{"formula": "ordered GaTe₀.₅Se₀.₅", "sg": "P3m1, #156", "xc": "HSE06@PBE", "theoretical smallest direct gap [eV]": 0.746, "expt.": "GaTe0.5Se0.5 (alloy, monoclinic, C2/m): band gap = 1.8 eV (nanostructure, photoluminescence)"}
{"formula": "LaZnSbO", "sg": "P4/nmm, #129", "case": "(100) facet, 4.2 Å thick film", "xc": "HSEsol", "theoretical smallest direct gap [eV]": 1.252}
{"formula": "YNbO₄", "sg": "P2/c, #13", "case": "(010) facet, 10.8 Å thick film", "xc": "DFT-HSE06", "theoretical smallest direct gap [eV]": 4.882, "expt.": "YNbO4 (C2/c): optical gap = 4.4 eV (at an unstated temperature, from Tauc plots of transmittance, on a single crystal)"}
{"formula": "H4NBr", "sg": "P-43m", "case": "(110) surface, 8.4 Å film", "xc": "DFT-PBEsol", "theoretical smallest direct gap [eV]": 3.766}
{"formula": "Ge2SSe", "sg": "P21/m", "case": "sheet, 1 layer", "xc": "HSE06@PBE", "theoretical smallest direct gap [eV]": 1.801, "expt.": "bulk Ge2SSe (alloy, Pnma): smallest direct gap = 1.38 eV (polarised absorption and photoreflectance)"}
{"formula": "As₂Se₃", "sg": "C2/m, #12", "case": "sheet, 1-layer slab", "xc": "DFT-HSE06", "theoretical smallest direct gap [eV]": 1.387, "expt.": "bulk As2Se3 (phase not stated): smallest direct gap = 2.2 eV (single crystal, optical absorption and photoconduction)"}
{"formula": "zinc-blende ZnSe", "sg": "F4̄3m, #216", "case": "(110) facet, 10.1 Å thick film", "xc": "DFT-HSE06", "theoretical smallest direct gap [eV]": 2.760, "expt.": "bulk ZnSe (sphalerite, F-43m): band gap = 2.58 eV (at Γ)"}
{"formula": "MgZn3O4", "sg": "Cm", "case": "(010) surface, 4.9 Å film", "xc": "HSE06@PBE", "theoretical smallest direct gap [eV]": 3.641, "expt.": "MgZn3O4 (alloy, P63mc): band gap = 3.83 eV (film, optical absorption)"}
{"formula": "alpha-HGaO₂", "sg": "Pnma, #62", "xc": "HSE06@PBE", "theoretical smallest direct gap [eV]": 5.423, "expt.": "HGaO2 (α, Pnma): optical gap = 5.27 eV (direct allowed transition, sol-gel dip-coated film on quartz, UV-VIS absorption)"}
{"formula": "Si₂N₂O", "case": "(110) film, thickness ~14 Å, Sb replacing the outermost N atoms", "xc": "HSE06@PBE", "theoretical smallest direct gap [eV]": 2.503}
{"formula": "Janus SnSSe", "sg": "P3m1", "case": "sheet, 3 layers", "xc": "HSEsol", "theoretical smallest direct gap [eV]": 1.685}
{"formula": "sphalerite ZnTe", "case": "(110) facet, 8.7 Å thick film", "xc": "GLLB-SC", "theoretical smallest direct gap [eV]": 2.837, "expt.": "bulk ZnTe (F-43m): band gap = 2.26 eV (bulk)"}
{"formula": "AsSbCl3I3", "sg": "P3", "case": "sheet, 2 layers", "xc": "DFT-HSE06", "theoretical smallest direct gap [eV]": 3.419}
{"formula": "4H-SnS2", "sg": "P63mc", "case": "sheet, 4 layers", "xc": "HSE06@PBE", "theoretical smallest direct gap [eV]": 2.318, "expt.": "bulk SnS2 (P-3m1): smallest direct gap = 2.88 eV (optical measurement)"}
{"formula": "Ga₂BAsSb₂", "sg": "Imm2, #44", "case": "(100) facet, 4.0 Å thick film", "xc": "PBE+D3(BJ)", "theoretical smallest direct gap [eV]": 0.979}
{"formula": "rock-salt CdS", "sg": "Fm-3m", "case": "(001) surface, 8.1 Å film", "xc": "DFT-HSE06", "theoretical smallest direct gap [eV]": 2.542, "expt.": "bulk CdS (hexagonal, P63mc): band gap = 2.42 eV"}